Computed values

## C1 Ge1 [P4$_{2}$/mnm]
B1WC results
calculated lowest direct band-gap energy E$_{dir}$: 3.256 eV

## In1 Na3 P2 [Ibam], (001)-plane biaxial strain: -2%
HSE06 results
calculated lowest direct band-gap energy E$_{dir}$: 1.577 eV
expt.: unstrained In1 Na3 P2 (P21/c): band gap 1.37 eV (powder, UV-Vis reflectance)